Calculated properties

CO<sub>2</sub> (space group #62), at 3 GPa / rVV10 / cell volume per atom 11.9 Å³/atom; vs measured: CO2 (Pa-3) at ambient pressure: volume 14.82 Å³/atom (150 K, diffraction)
Ca6HfSe7S (space group I4mm) / r2SCAN / orientationally averaged effective hole mass (harmonic average) 0.540 mₑ / max. Γ phonon freq. (computed cell) 270.4 cm^-1 / energy relative to the composition-weighted average of Ca<sub>6</sub>HfS<sub>8</sub> and Ca<sub>6</sub>HfSe<sub>8</sub> in their Fm-3m forms 3.202 meV atom⁻¹
In4Al3N6As (space group R3m) / PET-OMAD-S (machine-learned potential) (remark: without LO-TO splitting) / highest optical phonon frequency at Γ 778 cm^-1
PbHgSeTe (space group #187), on the lattice of SnHgSeTe / rVV10 / density of states N(E) averaged over approximately E<sub>F</sub> ± 0.2 eV 0.206 states/eV per atom
Li<sub>4</sub>CaSb<sub>2</sub> (space group #166) / r2SCAN+rVV10 / effective mass of electrons 0.37 mₑ
SrYZn<sub>4</sub> (space group #71) / PBEsol / softest optical mode frequency at q = 0 (negative if unstable) -41.73 cm^-1
InAlB<sub>2</sub>As<sub>4</sub> (space group #25) / r2SCAN+SOC / cell volume per atom 19.2 Å³/atom
BTe (space group #164) / PET-MAD-S 1.6+D3(BJ) (machine-learned potential) / lattice thermal conductivity at 300 K, averaged over x, y and z 48.35 W/(m·K) / lattice thermal conductivity κ<sub>⊥</sub> (normal to c) at 300 K 69.92 W/(m·K) / κ<sub>L</sub> along the c axis at 300 K 5.228 W/(m·K) / average lattice thermal conductivity of the isotopically pure crystal at 300 K 77.53 W/(m·K)
L12 TiPt<sub>3</sub>, +2% uniaxial strain along [111] / EAM (force field) (remark: without LO-TO splitting) / highest optical phonon frequency at Γ 244 cm^-1
MoPd<sub>3</sub>Se<sub>8</sub> (space group #148) / PBEsol / bulk modulus B 109 GPa
K<sub>2</sub>BaMo<sub>2</sub>O<sub>8</sub> (space group #166), -1% uniaxial strain along [1-100] / PBEsol (remark: without LO-TO splitting) / highest optical phonon frequency at Γ 907 cm^-1
SrPtP<sub>2</sub> (space group #10) / HISS / bulk modulus B 82 GPa
TiNbWAl (space group #99), at 5 GPa / LDA / density of states N(E) averaged over approximately E<sub>F</sub> ± 0.2 eV 0.520 states/eV per atom / Fermi-surface average of v<sub>F</sub> 3.010 10⁵ m/s
PdCu<sub>2</sub> (space group #12), +1.2% uniaxial strain along [100] / r2SCAN / softest optical mode frequency at q = 0 (negative if unstable) 106.0 cm^-1
HfTaRh<sub>6</sub> (space group #123) / PBEsol / formation enthalpy -0.69 eV/atom
Rb<sub>4</sub>SSe (space group #123), -0.5% biaxial strain in the (001) plane / HSE06 / calculated E<sub>g</sub> 2.79 eV
RbSrBiBr6 (space group P312) / optPBE-vdW / calculated E<sub>g</sub> 3.48 eV
V<sub>4</sub>ZnCuC<sub>2</sub> (space group #187) / r2SCAN / density 6.403 g/cm³ / average nearest-neighbor distance ⟨d<sub>NN</sub>⟩ 2.169 Å / cell parameter a 2.876 Å / c-axis lattice parameter 12.91 Å / avg. NN distance at the Zn site (12 neighbors) 2.803 Å
BeOsGe (space group #107) / MACE-MPA-0 (machine-learned potential) / bulk modulus B 255 GPa
LiAlTe<sub>2</sub> (space group #156) / PBEsol / max. Γ phonon freq. (computed cell) 364.6 cm^-1
Ti<sub>3</sub>InC (space group #65), on the lattice of Ti3InN / r2SCAN / average nearest-neighbor distance ⟨d<sub>NN</sub>⟩ 2.245 Å / avg. NN distance at the C site (6 neighbors) 2.093 Å
TiVC (space group #31) / r2SCAN / density 5.114 g/cm³ / average nearest-neighbor distance ⟨d<sub>NN</sub>⟩ 2.041 Å / cell parameter a 3.025 Å / unit cell dimension b 4.877 Å / c-axis lattice parameter 4.879 Å / avg. NN distance at the V site (3 neighbors) 2.017 Å
LiAl<sub>2</sub>S<sub>3</sub>I (space group #8) / r2SCAN (remark: doubtful) / orientationally averaged effective hole mass (harmonic average) 0.748 mₑ
TiSe<sub>2</sub> (space group #60), -0.8% biaxial strain in the (001) plane / HSE06 / calculated lowest direct band-gap energy E<sub>dir</sub> 0.554 eV; vs measured: TiSe2 (P-3c1): band gap 0.11 eV (film, 2 layers, 10 K, ARPES)